Crystal; Symmetry; Case; Method; Volume [Å³/atom]; experiment
MgGeO3; R32; -1.6% biaxial strain in the (11-20) plane; r²SCAN; 9.4; unstrained MgGeO3 (C2/c): volume = 10.88 Å³/atom (293 K, diffraction)
Pb2SSe; R-3m; -; GGA-PBEsol; 27.0; -
triclinic ordered Hf0.5Zr0.5SSe; P1, triclinic; P1 chemical order, 50% hetero-pairs; GGA-PBE; 32.6; -
orthorhombic Ge2NiZr; Pmn2_1, orthorhombic; (001) plane strained biaxially by +1%; PET-OMAD-S (machine-learned potential); 16.0; -
monoclinic CHf3N2; P2_1/m, monoclinic; -; PET-OMAD-S (machine-learned potential); 11.7; -
Ga4NAs3; R3m; -; GGA-PBEsol; 20.2; -
trigonal ordered Ga0.5Al0.5N; P3m1, trigonal; -0.5% [1-100] uniaxial strain; MACE-MPA-0 (machine-learned potential); 11.2; -
Cu2GePAs; P4mm; -; PET-MAD-S 1.6 (machine-learned potential); 17.2; -
rhombohedral Al2LuO6Y; R32, rhombohedral; at a pressure of 6 GPa; MS2; 9.7; -
trigonal AsIn3P2; P3m1, trigonal; -; GFN1-xTB (tight binding); 27.1; -
monoclinic CdIn2Sb4Sn; Cm, monoclinic; (001) plane strained biaxially by +1.5%; PET-OMAD-S (machine-learned potential); 34.9; -
Ge3Si2C; P3m1; -1% biaxial strain in the (11-20) plane; GFN1-xTB (tight binding); 19.8; -
face-centered cubic Ir; -; -; r²SCAN; 14.3; volume = 14.15 Å³/atom (diffraction)
Ta2NbN3; P-6; -1.5% biaxial strain in the (10-10) plane; SevenNet-l3i5 (machine-learned potential); 11.5; -
rhombohedral ordered Si0.5Sn0.5; R-3m, rhombohedral; (11-20) plane strained biaxially by +2%; PET-OMat-S (machine-learned potential); 28.8; -
TiNbN2; R-3m; -; GGA-PBEsol; 10.0; -
GaAl3As3Sb; Pmm2; -; GFN1-xTB (tight binding); 23.1; -
orthorhombic Hf2O8SnZr; Amm2, orthorhombic; -; GGA-PBE; 11.5; -
In3Al4P3As4; R3m; +1.6% uniaxial strain along [0001]; PET-OMat-S (machine-learned potential); 24.9; -
orthorhombic CoGe2Ni3Si2; Pmm2, orthorhombic; -3.6% [010] uniaxial strain; PET-OMat-S (machine-learned potential); 12.3; -
Ge2Si3; Cm; at 2 GPa; MACE-MPA-0 (machine-learned potential); 21.0; -
orthorhombic Si8Ta3Zr; Amm2, orthorhombic; -; r²SCAN; 15.3; -
trigonal AlGa5N6; P31m, trigonal; (0001) plane strained biaxially by +4.5%; DFT-LDA; 12.0; -
ScAlO3; Pm-3m; -; r²SCAN; 9.4; ScAlO3 (Pnma): volume = 9.30 Å³/atom (293 K, diffraction)